First-principles data

Within r2SCAN, Y$_{3}$Cu$_{2}$ [No. 127] is found to have an average volume per atom of 23.5 Å^3/atom.
Within r2SCAN, Mn$_{3}$CoRh$_{2}$As$_{3}$ [No. 38] is found to have an average volume per atom of 14.4 Å^3/atom.
Within r2SCAN, Fe6Ge5 [C2/m] is found to have an average volume per atom of 13.2 Å^3/atom.
Within r2SCAN, FeGaAl [No. 107] is found to have an average volume per atom of 12.9 Å^3/atom.
Ba$_{5}$OS$_{4}$ [No. 166] was studied in r2SCAN, where its average volume per atom equals 30.4 Å^3/atom.
Within r2SCAN, Ti$_{3}$Co$_{5}$ [No. 65] is found to have an average volume per atom of 12.6 Å^3/atom.
Ti$_{4}$TaB$_{6}$ [No. 38] was studied in r2SCAN, where its average volume per atom equals 10.1 Å^3/atom.
Within r2SCAN, NbFeAl [No. 38] is found to have an average volume per atom of 14.5 Å^3/atom.
ScZr$_{2}$N [No. 65] was studied in r2SCAN, where its average volume per atom equals 18.3 Å^3/atom.
Tb$_{2}$TeS [No. 160] was studied in r2SCAN, where its average volume per atom equals 25.1 Å^3/atom.
Hf2CoCuSn2 [P3m1] was studied in r2SCAN, where its average volume per atom equals 18.2 Å^3/atom.
Within r2SCAN+rVV10, NaB$_{3}$H$_{8}$ [No. 31] is found to have an average volume per atom of 8.0 Å^3/atom. In the lab, it shows a volume of 8.70 Å³/atom (173 K, diffraction).
Within r2SCAN, Hf3Co2Si3 [Cmcm] is found to have an average volume per atom of 15.0 Å^3/atom.
Li$_{2}$BaSe$_{2}$ [No. 139] was studied in r2SCAN, where its average volume per atom equals 23.1 Å^3/atom.
Tl$_{2}$Sr(CO$_{3}$)$_{2}$ [No. 166] was studied in r2SCAN, where its average volume per atom equals 16.0 Å^3/atom.
Within r2SCAN, MnAlB [No. 12] is found to have an average volume per atom of 10.4 Å^3/atom.